According to DFT (PBE), GaSb₃N₄ (P-43m) has a lowest ω_opt(Γ) (< 0 if imaginary) of -237.0 cm-1.

According to GLLB-SC, Hf₃Si₃N₈ (C2) (remark: doubtful) has a harmonic mean of the directional hole effective masses of 3.092 m₀.

According to PBE+U, Ba4VRe2O12 (R-3m) has a magnetic moment per atom of 0.16 μ_B/atom.

At the DFT (LDA) level, Li2Zn2AlSb (R3m) (+1% uniaxial strain along [0001]) shows a calculated E_gap of 0.00 eV.

At the GW (G0W0@PBE) level, ordered In₀.₅Al₀.₅N (P3m1) (+2% uniaxial deformation along [0001]) shows a calculated E_gap of 1.52 eV. As measured, In0.5Al0.5N (alloy, wurtzite, P63mc) has an optical gap of 2.56 eV (film, sputtered on sapphire, degenerate n-type 10^20-10^21 cm-3, Burstein-Moss shifted).

According to DFT (PBE), Y₅Co₁₅C₄ (P4/mmm) has a magnetic moment per atom of 0.15 μ_B/atom.

At the DFT (PBEsol) level, xenotime YPO4 (I41/amd) (+6.75% shear strain between [100] and [001]) shows a calculated min. direct gap of 5.977 eV. As measured, unstrained YPO4 (I41/amd) has an optical gap of 8.55 eV (powder, 7 K, exciton peak in VUV luminescence excitation spectrum).

According to DFT (PBE), KAgH₂O₂ (Amm2) (6 GPa) has an a of 3.457 Å, a lattice constant b of 3.522 Å, a unit-cell parameter c of 11.62 Å, a mass density of 4.247 g/cm^3, an average distance from each atom to its closest neighbor of 1.474 Å and an average first-shell bond length around the Ag site of 2.364 Å.

According to DFT (r2SCAN), B₄N₃P (Cm) has an a of 9.090 Å, a lattice constant b of 2.728 Å, a unit-cell parameter c of 4.779 Å, a mass density of 3.310 g/cm^3, an average distance from each atom to its closest neighbor of 1.623 Å and a β angle of the conventional unit cell of 100.3 °.

According to DFT (r2SCAN), Eu₆ZnIn (P-6m2) has a maximum site-projected spin moment of 7.163 Bohr magnetons.

According to DFT (LDA), ordered ZnSe₀.₂₅Te₀.₇₅ (P4mm) has an enthalpy of formation of -0.33 eV atom⁻¹.

At the MACE-MPA-0 (machine-learned potential) level, Ni3Al4 (Cm) shows an enthalpy of formation of -0.45 eV atom⁻¹.

At the DFT (PBE) level, TiCo2Bi (Fm-3m) shows a lowest ω_opt(Γ) (< 0 if imaginary) of 80.48 cm-1.

At the DFT (r2SCAN) level, Lu₂TaNbO₈ (Immm) (+2.4% uniaxial deformation along [001]) shows an a of 6.372 Å, a lattice constant b of 6.854 Å, a unit-cell parameter c of 7.200 Å, a mass density of 7.940 g/cm^3, an average distance from each atom to its closest neighbor of 2.017 Å and a shortest Ta–X distance (X in the first shell) of 1.954 Å.

According to PW91, AgCuNiSn (F-43m) (+1.5% (001) biaxial strain) has a density of electronic states g(E) within roughly 0.2 eV on either side of the Fermi level of 0.416 states/eV per atom, a mean Fermi speed of 8.065 10⁵ m/s, an elastic strain energy of 0.819 meV/atom and a mean in-plane stress (negative in compression) of 0.622 GPa.

At the PET-OMat-S (machine-learned potential) level, CdZnO2 (R3m) shows a VRH shear modulus G of 28.19 GPa, a VRH Young's modulus of 77.45 GPa, a c11 of 140.8 GPa, a c12 of 74.90 GPa, a c13 of 76.73 GPa and a c33 of 193.8 GPa.